Simulation summary

At the r2SCAN level, the (103) surface of BaRhPdInSn [P4/nmm] shows a workfunction of 3.48 eV. According to r2SCAN, HfN3V2 [P2/c, #13] has a largest local moment of 1.43 Bohr magnetons, a saturation magnetisation μ_0M_s of 0.00 T and a min(E_non-FM) − E_FM of -249 meV per magnetic atom. At the r2SCAN+rVV10 level, S2V [R-3m, #166] shows an exfoliation energy per unit area of 14.7 meV Å⁻². According to DD-RSH-CAM with spin-orbit coupling, AgBiS2 [C2/c, #15] has a calculated smallest vertical gap relative to the band gap E_g, both from DD-RSH-CAM of 0.37 eV. At the r2SCAN+rVV10 level, CdF6Sn [P42/n, #86] shows a crystal density of 4.63 g/cm³, an energy above the lowest-energy combination of other phases of 15 meV/atom and an energy of cohesion of 3.93 eV/atom. According to the study of doping limits (r2SCAN, against HSE06's band edges), CuLaSe2 [P21/c, #14] has a p-type Fermi level limit above E_v of 0.02 eV and an n-type Fermi-level limit below E_C of 0.96 eV. At the r2SCAN level, CHf5N4 [R-3m, #166] shows a bulk modulus K of 273 GPa. According to HSE06, Ba2Na2O3 [R-3m, #166] has a calculated min. direct gap of 4.16 eV. According to HSE06, ordered As2Te0.5Se2.5 [Cm, #8] has a calculated min. direct gap of 1.10 eV. At the an optimally tuned hybrid (PBE-based) level, BaPdS2 [I41/amd, #141] shows an optimally tuned short-range exact-exchange fraction of 24.5 % and a spread of the WF selected for tuning of 2.67 Å². According to r2SCAN, vacancy-ordered double perovskite Cl6Cs2Te has a shear modulus of elasticity of 7 GPa and an elastic modulus (E) of 17 GPa. At the r2SCAN level, La3Pd3Sn2 [Cmcm, #63] shows an E_form of -0.85 eV/atom. At the r2SCAN+rVV10 level, BeSb2Si [I-42d, #122] shows an E_form of 0.04 eV/atom. At the r2SCAN level, the (0 1 0) surface plane of C5Hf5Nb [C2/m, #12] shows a specific surface energy of 1.73 J m-2. According to r2SCAN, a neutral Na vacancy in Na2Ag3MgTe4 [P-3m1] (Na-rich) has a ΔE_f of 2.46 eV. According to r2SCAN, the (1 1 1) surface plane of Al2SiTa [I4/mmm, #139] has a workfunction of 4.33 eV. In the lab, Pt2Y (Fd-3m) shows a volume of 18.22 Å³/atom (diffraction). According to PBEsol, Pt2Y [Fd-3m, #227] has a volume per atom of 18.3 Å^3/atom. At the r2SCAN level, AlHfMg4Pd4 [Cmmm, #65] shows a volume per atom of 16.9 Å^3/atom. According to r2SCAN+rVV10, Ba2O6PdTi [Fm-3m, #225] has a shear modulus of elasticity of 105 GPa and an elastic modulus (E) of 262 GPa. At the r2SCAN+U+rVV10 level, Cu5NO5 [P-1, #2] shows a calculated min. direct gap of 1.12 eV. At the r2SCAN level, Au3Hf4Na5O12 [C2/m, #12] shows a total magnetic moment per atom of 0.00 μ_B/atom. At the r2SCAN+rVV10 level, the (3 3 1) surface plane of full-Heusler HfRu2Sn shows a specific surface energy of 2.81 J m-2. At the r2SCAN, against HSE06's band edges level, H at an interstitial site in Be31C16Zn [I-43m, #217] shows a ΔE_form(H_i, q = +1) at the VBM of 1.95 eV. According to r2SCAN, Ag2Lu11O36Y11 [P1, #1] has a crystal density of 7.14 g/cm³, an energy above the lowest-energy combination of other phases of 92 meV/atom and an energy of cohesion of 6.82 eV/atom.